Calculated properties

B₂Co₃Sm (space group P6/mmm, no. 191)
functional: GGA-PBEsol
cell volume per atom: 11 Å³ per atom
observed: volume 11.29 Å³/atom (diffraction)

Sn₄Te₅Zn (space group I4, no. 79)
functional: r²SCAN
remark: doubtful: it includes the strain energy of another functional's geometry
formation energy from the elements: -0.2 eV atom⁻¹

BaCaPH (space group P63mc)
functional: MACE-MPA-0 (machine-learned potential)
cell volume per atom: 27 Å³ per atom

Ge₂NbNi₃ (space group P6₃/mmc, no. 194)
functional: SOGGA
formation energy from the elements: -0.5 eV atom⁻¹

RhSn4 (space group P3121)
functional: r²SCAN-L
electronic density of states near the Fermi level (within about 0.4 eV): 0.310 states/eV per atom

CsLi2Cl3 (space group P-4m2)
functional: HSE
elastic modulus C33: 27.44 GPa
elastic modulus C44: 14.09 GPa
Poisson's ratio νH in the Hill approximation: 0.287
polycrystalline longitudinal sound velocity: 3.608 km/s
transverse acoustic velocity vT in polycrystalline form: 1.973 km/s
θD^el: 222.2 K

Hf₂Pt₃Ru₃ (space group Pmmm, no. 47)
functional: r²SCAN
formation energy from the elements: -0.8 eV atom⁻¹

Zn4SSe3 (space group Pmm2)
functional: r²SCAN
bulk modulus B0: 68 GPa